cubic Na$_8$Se$_3$O in #221 | HSE06 | computed band gap: 2.62 eV
rhombohedral YRbS$_2$ in #166, 0.5 GPa | HSE06@PBE | computed band gap: 3.29 eV; vs lab value: YRbS2 (R-3m): band gap = 4.04 eV (doped, band edge in photoluminescence excitation)
rhombohedral Rh$_2$ZrHfAs$_2$ in #160, lattice fixed to that of HfZrRh$_2$Sb$_2$ | r2SCAN | computed band gap: 0.38 eV
trigonal MgCa$_2$S$_3$ in #164 | WC | computed band gap: 2.41 eV
monoclinic Ti$_2$O$_3$ in #12 | HSE06 (remark: doubtful: it relaxed to a cell whose proportions differ from the given one's by over 8%) | computed band gap: 0.79 eV; vs lab value: Ti2O3 (corundum, R-3c): band gap = 0.1 eV (approximate, low-temperature insulating phase)
LaPd3Si in P4mm | r2SCAN | computed band gap: 0.00 eV
tetragonal AlGa$_2$In$_2$P$_5$ in #119, lattice fixed to that of In$_2$Ga$_2$AlAs$_5$ | LDA | computed band gap: 0.42 eV
FePbF6 in Fm-3m | HSE06 | computed band gap: 0.00 eV
monoclinic K$_3$Na$_2$Br$_5$ in #12, lattice fixed to that of Na$_2$Tl$_3$Br$_5$ | evGW0@r2SCAN | computed band gap: 7.16 eV
tetragonal Rb$_2$LiTeF in #123 | PBEsol | computed band gap: 0.79 eV
BaZnOTe in P63mc | evGW0@r2SCAN | computed band gap: 3.47 eV
rhombohedral BiLiS$_2$ in #166 | HSE06 | computed band gap: 2.03 eV
cubic IrMn$_3$ in #223 | r2SCAN+SOC (remark: not the ground state) | computed band gap: 0.00 eV; vs lab value: IrMn3 (L12 (AuCu3 type), Pm-3m): band gap = 0 eV (metallic, no gap)
monoclinic Pd$_2$B in #12 | HSE06 | computed band gap: 0.00 eV
triclinic Cd$_2$Mg$_4$TeSe$_5$ in #1, uniaxially strained by +2% along [001] | vdW-DF3-opt1 | computed band gap: 1.52 eV
tetragonal Ni$_4$Pt in #87, uniaxially strained by -4.5% along [110] | BLYP | computed band gap: 0.00 eV
trigonal AlGa$_2$InAs$_4$ in #156 | WC (remark: doubtful: the gap is so narrow that the bands may be crossed or inverted) | computed band gap: 0.13 eV
HgZnSeS in Cc | DSH | computed band gap: 1.52 eV
tetragonal GaZnTiTa in #119, lattice fixed to that of ZrTiZnGa | HSE06 | computed band gap: 0.00 eV
trigonal SnGeSiO$_6$ in #149 | GW (G₀W₀@PBEsol) | computed band gap: 4.52 eV
trigonal Au$_2$CaBaSb$_2$ in #164 | BLYP | computed band gap: 0.00 eV
cubic BN in #216, +3.6% uniaxial deformation along [001], cell otherwise fixed | GLLB-SC | computed band gap: 6.22 eV; vs lab value: unstrained BN (zincblende, F-43m): band gap = 6.4 eV (300 K, indirect)
tetragonal Mo$_5$W$_2$V in #139 | LAK | computed band gap: 0.00 eV
tetragonal AuPd$_2$Pt in #123 | HSEsol | computed band gap: 0.00 eV
orthorhombic MoLaN$_3$ in #26, uniaxially strained by +1.6% along [010] | mTASK | computed band gap: 1.44 eV
monoclinic Cd$_2$SbAsBr$_2$ in #6 | r2SCAN+D3(BJ) | computed band gap: 0.64 eV
orthorhombic Al$_2$InP$_2$N in #44 | r2SCAN | computed band gap: 1.33 eV
HgSnCl6 in R-3 | RS-DDH | computed band gap: 3.16 eV
trigonal Zn$_3$Hg$_2$MgTe$_6$ in #156, uniaxially strained by -1.2% along [0001] | PBEsol | computed band gap: 0.36 eV
orthorhombic ScLuTe$_2$BrCl in #25, -1.5% (001) biaxial strain | HISS | computed band gap: 1.48 eV
In2Al5P3Sb4 in R3m | PBEsol | computed band gap: 0.00 eV
orthorhombic Al$_2$Ga$_3$AsSb$_4$ in #44, uniaxially strained by +1.5% along [010] | AM05 | computed band gap: 0.20 eV